When W2Mo3Ni [#8] is calculated with MACE-MPA-0 (machine-learned potential), the average volume per atom is 15.2 Å^3/atom. We ran hybrid DFT (HSE06) on CrAs2 (chromium diarsenide) [#194] and found that its average volume per atom is 16.5 Å^3/atom. We ran MACE-MPA-0 (machine-learned potential) on Ti3V3MoCo [#69] and found that its average volume per atom is 14.2 Å^3/atom. We ran rVV10 on C8H12 [#15] and found that its average volume per atom is 7.9 Å^3/atom. Experiment gives C8H12 (C2/c) a volume of 8.51 Å³/atom (103 K, diffraction). We ran PET-OMAD-S+D3(BJ) (machine-learned potential) on Rb3NbSe3Te [Cmc21] (Cm order with 40% unlike pairs) and found that its average volume per atom is 33.8 Å^3/atom. When Pt2Ni3TiAl6 [#38] (+0.75% uniaxial strain along [100]) is calculated with DFT (r2SCAN), the average volume per atom is 13.4 Å^3/atom. We ran LAK on Tl2NbO3F [#107] and found that its average volume per atom is 17.6 Å^3/atom. We ran DFT (r2SCAN) on Au7Ag2In2 [#12] and found that its average volume per atom is 19.3 Å^3/atom. We ran SevenNet-l3i5 (machine-learned potential) on Sc2SiS [#166] and found that its average volume per atom is 18.9 Å^3/atom. We ran GFN1-xTB (tight binding) on Ti2V2C3 [#12] (-2.25% biaxial strain in the (001) plane) and found that its average volume per atom is 9.7 Å^3/atom. When HfTi3Sn2 [P-6m2] is calculated with PET-MAD-S 1.6 (machine-learned potential), the average volume per atom is 19.1 Å^3/atom. When MgZn2 [C2/c] (+0.5% biaxial strain in the (001) plane) is calculated with DFT (PBEsol), the average volume per atom is 16.1 Å^3/atom. Experiment gives unstrained MgZn2 (P63/mmc) a volume of 16.23 Å³/atom (diffraction). We ran DFT (r2SCAN) on Pd2F5 [C2/c] and found that its average volume per atom is 13.4 Å^3/atom. We ran DFT (PBEsol) on K5AgO2Se [P4/mmm] (-2% uniaxial strain along [001]) and found that its average volume per atom is 27.5 Å^3/atom. When LaYAl2O6 [#44] (at 9 GPa) is calculated with DFT (r2SCAN), the average volume per atom is 10.1 Å^3/atom. We ran hybrid DFT (HSE06) on Rh2Mg2Sn [#164] and found that its average volume per atom is 18.2 Å^3/atom. We ran PET-OMat-S+D3(BJ) (machine-learned potential) on C4H5N3O5 [#2] (at 3 GPa) and found that its average volume per atom is 8.4 Å^3/atom. As measured, C4H5N3O5 (P-1) at ambient pressure has a volume of 9.84 Å³/atom (170 K, diffraction). When Ti3MoRu3Co [P4mm] is calculated with DFT (PBEsol), the average volume per atom is 13.8 Å^3/atom. When CoCr2TiSe6 [#146] is calculated with DFT (r2SCAN), the average volume per atom is 19.5 Å^3/atom. We ran DFT (PBEsol) on Mg2ScIn3 [#65] and found that its average volume per atom is 21.6 Å^3/atom. When ordered SnS0.4Se0.4Te0.2 [#12] is calculated with DFT (r2SCAN), the average volume per atom is 27.5 Å^3/atom. When WNi2 [#12] is calculated with r²SCAN+rVV10, the average volume per atom is 12.1 Å^3/atom. When Bi3Sb2Se [#71] is calculated with HSE12s+SOC, the average volume per atom is 30.9 Å^3/atom. We ran DFT (r2SCAN) on FeCuC5N6O [#107] and found that its average volume per atom is 19.5 Å^3/atom. When SrS3 (strontium trisulfide) [#41] (+2.4% biaxial strain in the (001) plane) is calculated with DFT-LDA, the average volume per atom is 23.7 Å^3/atom. When InZrN2 [Fd-3m] is calculated with MACE-MPA-0 (machine-learned potential), the average volume per atom is 12.9 Å^3/atom. We ran SG4 on MgTa2S4 [#44] (at 4 GPa) and found that its average volume per atom is 17.2 Å^3/atom. We ran BEEF-vdW on Rb2SbSeCl5 [#107] and found that its average volume per atom is 32.8 Å^3/atom. We ran r²SCAN+D3(BJ) on C8H18N2Te4 [#12] and found that its average volume per atom is 14.2 Å^3/atom. When NbRuCo [#194] is calculated with AM05, the average volume per atom is 13.4 Å^3/atom. We ran r²SCAN+D3(BJ) on C10H4As2S2 [#14] and found that its average volume per atom is 12.4 Å^3/atom. We ran SCAN+rVV10 on Ca2VO4 [I-42d] (spins ferromagnetic) and found that its average volume per atom is 14.8 Å^3/atom.